Calculated properties

3R-TaSe2 by PBE+D3(BJ) → volume per atom 21.2 Å³/atom [observed: TaSe2 (P63/mmc): volume = 21.67 Å³/atom (diffraction)]
lautite (CuAsS) [Pnma, #62] by r²SCAN → volume per atom 19.3 Å³/atom [observed: volume = 19.35 Å³/atom (298 K, diffraction)]
Cd2HfSnO6 [Cm, #8] by SevenNet-0 (machine-learned potential) → E_f -1.94 eV/atom
ordered Cs1.5Rb1.5AuGe4 [Pmm2, #25] by PBEsol → mean separation ⟨d⟩ between cesium and its 12 closest neighbors 3.817 Å
ordered W0.5Mo0.5SSe [Pm, #6], 2D sheet, layer count 2 by HSE06@PBE → computed E_gap 1.70 eV [observed: W0.5Mo0.5SSe (alloy, P63/mmc): optical gap = 1.74 eV (nanostructure, UV-Vis absorbance)]
TiMoC2 [R-3m, #166], neutral Ti on the Mo site, 28-site supercell by RPBE → electronic density of states near the Fermi level (within about 0.4 eV) 0.358 states/eV per atom
MoZrS4 [P-6m2, #187], Bi-on-S substitution (next to 3 Mo), 1 out of 16 by PBE+D3(BJ) → electronic density of states near the Fermi level (within about 0.4 eV) 0.368 states/eV per atom
NbReSi4 [P-1, #2] by LAK → computed E_gap 0.00 eV
CaPd3O4 [Pm-3n, #223] by MS2 → electronic density of states near the Fermi level (within about 0.4 eV) 0.143 states/eV per atom
In2GaP2As (11-20) [P3m1, #156], 8.2 Å thick film by LDA → EA 4.09 eV
TiNbC2 [R-3m, #166], neutral vacant Ti site, 28-site supercell by r²SCAN → electronic density of states near the Fermi level (within about 0.4 eV) 0.235 states/eV per atom
ordered In0.5Ga0.5N (010) [Pmc21, #26], 5.8 Å thick film by PBEsol → specific surface energy 1.45 J m-2
Li4Mg8Ga3Ag [Pm-3m] by PBE+D3(BJ) (remark: doubtful: it includes the strain energy of another functional's geometry) → excess enthalpy over a mechanical mixture of Fm-3m LiMg2Ag and Fm-3m LiMg2Ga -17.75 meV per atom
InGaP2 [Cm] by PET-MAD-S 1.6 (machine-learned potential) → E_f -0.43 eV/atom
ZrTi5N6 [C2/m, #12] by LDA → electronic density of states near the Fermi level (within about 0.4 eV) 0.424 states/eV per atom
Fe3Co2 (001) [I4/mmm, #139], 14.1 Å thick film by PBEsol → electronic density of states near the Fermi level (within about 0.2 eV) 0.916 states/eV per atom, spin polarisation in the vicinity of the Fermi level -65.13 %, largest on-site spin moment 2.907 μ_B
InGaSeTe [R3m] by PBE+D3(BJ) → Hill shear modulus 16.88 GPa, polycrystalline Young's modulus (Hill) 41.95 GPa, C11 65.14 GPa, C12 18.58 GPa, C13 13.02 GPa
HfZrO4 [Pc], (010) surface, 10.1 Å film by LDA → EA 3.89 eV
PbSiC2 [P3m1], Ge substituting for Si (site 3 of 3), 1 in 12 by r2SCAN+D3(BJ) (remark: doubtful: it includes the strain energy of another functional's geometry) → substitution energy 0.85 eV
matlockite-type BaFBr, neutral vacant F site, 24-site supercell by PBEsol → largest on-site spin moment 0.031 μ_B
WSiC2 (11-20) [P63mc, #186], 7.7 Å thick film by PBEsol → avg. NN distance r_NN 1.895 Å, extent of the slab's atomic coordinates along the surface normal 6.386 Å, separation of the closest pair of atoms 1.810 Å
CdHg5Te6 [P31m], neutral Cd-on-Te antisite (site 2 of 3), 36-atom cell by PBE → computed energy gap between occupied and unoccupied states 0.071 eV
CuSnO2 [P4mm], sheet, 2 layers by PBEsol (remark: doubtful) → electronic density of states near the Fermi level (within about 0.2 eV) 0.369 states/eV per atom
HfSnGeSi3N8 [Pm] by PBE → mean separation ⟨d⟩ between tin and its 4 closest neighbors 2.043 Å, mean separation ⟨d⟩ between hafnium and its 4 closest neighbors 2.027 Å
LaNbO4 (001) [I41/a, #88], 5.9 Å thick film by PBE → VBM depth below vacuum 6.81 eV
full-Heusler VCo2Si (110), 4.0 Å thick film by PBE (remark: doubtful) → spin polarisation in the vicinity of the Fermi level -13.06 %
wurtzite GeC [P63mc], (10-10) surface, 14.1 Å film, hydrogen-capped by revPBE+D3(BJ) → EA 1.53 eV
ordered Na2FeZn0.5Cd0.5As2 [I-42m, #121] by PBE (remark: not the ground state) → total magnetic moment per atom 0.54 Bohr magnetons per atom
Hg2Zn4Se3Te3 [P3m1], Bi substituting for Te (site 2 of 3), 1 in 9 by PBE+D3 (remark: doubtful: it includes the strain energy of another functional's geometry) → substitution energy 1.42 eV
Mg2ZrO4 [I-42d] by PBEsol → m_e* 0.44 mₑ
TaMoS2Se2 [P3m1, #156], P-on-Se substitution (next to 3 Mo), 1 out of 8 by PBE+D3(BJ) → electronic density of states near the Fermi level (within about 0.4 eV) 0.472 states/eV per atom
ordered Mg0.5Zn0.5 [P63/mmc, #194], neutral vacant Mg site (6-fold site), 36-site supercell by PBEsol (remark: doubtful) → electronic density of states near the Fermi level (within about 0.4 eV) 0.309 states/eV per atom